First-principles data

Formula  Symmetry  System  Functional  V/N [Å^3/atom]  lab value
ideal beta-cristobalite GeO2  #227  -  SevenNet-l3i5 (machine-learned potential)  21.3  GeO2 (P42/mnm): volume 9.26 Å³/atom (diffraction)
hexagonal intermetallic AuCdSn2  #187  P-6m2-ordered, unlike-pair fraction 50%  PET-OMAD-S (machine-learned potential)  24.3  -
Pt2Mo-type MoNi2  #71  +1% equibiaxial strain in (001)  PBE  12.4  -
HfPtGe2  Pmn21  -2% biaxial strain in the (001) plane  PBE  17.9  -
cubic cobalt telluride Co3Te4  #227  -  PBE  21.0  -
trigonal C2HfSi  #156  -  PET-OMat-S+D3(BJ) (machine-learned potential)  13.0  -
cubic BiLi3  -  -  r2SCAN  19.0  -
monoclinic indium gallium aluminum phosphide In3Ga4AlP8  #6  -  PBE  22.8  -
Co3CuIn2  P-6m2  at 12 GPa  PBEsol  12.8  -
Fe6Co  C2/m  -  PET-OMat-S (machine-learned potential)  11.5  -
monoclinic indium copper oxide InCu7O4  #12  -1% equibiaxial strain in (001)  PBEsol  13.8  -
hexagonal Ti  #191  -  PET-OMat-S (machine-learned potential)  17.1  Ti (P63/mmc): volume 17.64 Å³/atom (diffraction)